Computed values

When BaTmCuFeO<sub>5</sub> (P4mm, #99) (element: Cu) is calculated with PBEsol+U+V, the mean U by linear response is 9.82 eV, the mean V to the ligands by linear response is 0.97 eV and the d share of the valence-band top by PBEsol+U+V is 11 %. We ran r2SCAN on Mo<sub>3</sub>B (Pnma, #62) and found that its density is 9.43 g/cm³, its energy above competing phases is 94 meV/atom, its cohesive energy is 5.94 eV/atom and its states at Fermi level is 0.51 per eV per atom. We ran r2SCAN on PdHf2O6 (Pca21) and found that its theoretical least direct gap is 0.79 eV. When cubic La<sub>2</sub>O<sub>3</sub> (Ia-3, #206) is calculated with r2SCAN, the net moment is 0.00 μB per atom. When Ti3B (Pnma) is calculated with r2SCAN, the net moment is 0.00 μB per atom. When PdGa<sub>2</sub>O<sub>5</sub> (C2/m, #12) is calculated with r2SCAN+rVV10, the volume is 11.7 Å³ per atom. We ran r2SCAN on LaMnFeCrN<sub>4</sub> (Pmm2, #25) and found that its net moment is 0.00 μB per atom. When NbVO5 (C2/m) is calculated with DD-r2SCANH with spin-orbit coupling, the excess of the least direct gap over the band gap by DD-r2SCANH is 0.06 eV. When SmCr<sub>2</sub>Si<sub>2</sub> (P4/nmm, #129) is calculated with r2SCAN (remark: 4f moments left out), the largest atomic moment is 3.27 μB, the magnetisation is 0.00 T, the size of the spin polarisation at Fermi level is 0.00 % and the lead of parallel spins over the best other order is -74 meV per magnetic atom. We ran r2SCAN+rVV10 on Sn2(PO4)F (P21) (no spin) and found that its volume is 15.5 Å³ per atom. When CaHg2As2 (P-3m1) is calculated with r2SCAN+rVV10, the density is 8.12 g/cm³, the energy above competing phases is 66 meV/atom, the cohesive energy is 2.43 eV/atom and the states at Fermi level is 0.02 per eV per atom. We ran r2SCAN on Cu<sub>8</sub>ZnBe<sub>3</sub>O<sub>16</sub> (P-4m2, #115) and found that its volume is 9.1 Å³ per atom. We ran r2SCAN+rVV10 on Ag3Zn (Fm-3m) (no spin) and found that its energy of formation is 0.02 eV per atom. When In<sub>9</sub>B (C2/m, #12) is calculated with r2SCAN, the density is 7.13 g/cm³, the cohesive energy is 2.74 eV/atom and the states at Fermi level is 0.40 per eV per atom. When Bi<sub>2</sub>Sn<sub>2</sub>O<sub>5</sub> (P2<sub>1</sub>, #4) is calculated with r2SCAN+rVV10, the volume is 17.1 Å³ per atom. When Al<sub>2</sub>SnO<sub>5</sub> (P-3m1, #164) is calculated with r2SCAN+rVV10, the energy of formation is -2.51 eV per atom. When Ag<sub>22</sub>Cd<sub>17</sub>S<sub>8</sub> (P-4m2, #115) is calculated with r2SCAN+rVV10, the bulk modulus is 79 GPa. We ran the learned potential PET-MAD, at its own relaxed structure and not DFT's on Zr3N4 (I4/mmm) and found that its volume in a learned potential, at its own relaxed structure is 13.04 Å³ per atom, its formation energy in a learned potential, at its own relaxed structures is -1.616 eV per atom and its energy above rivals in a learned potential, at its own relaxed structures is 209 meV per atom. In experiments on Zr3N4 (I-43d), the volume is 10.94 Å³/atom (diffraction). When Pt<sub>2</sub>Cr<sub>3</sub>O<sub>7</sub> (P3, #143) is calculated with r2SCAN, the energy of formation is -1.67 eV per atom. When AlTi2N3 (P3m1) is calculated with r2SCAN, the net moment is 0.00 μB per atom. When CsFe<sub>3</sub>W<sub>2</sub>O<sub>11</sub> (P321, #150) is calculated with r2SCAN+U, the bulk modulus is 29 GPa. When CrNbSe<sub>4</sub>(0001) (P3m1, #156) is calculated with r2SCAN+rVV10, the surface energy is 0.20 J/m². We ran r2SCAN on petzite (Ag3AuTe2) and found that its volume is 23.9 Å³ per atom. In experiments on Ag3AuTe2 (I4132), the volume is 23.37 Å³/atom (diffraction). When LaFe<sub>3</sub>O<sub>6</sub> (C2, #5) is calculated with HSE06, the theoretical band gap is 3.15 eV.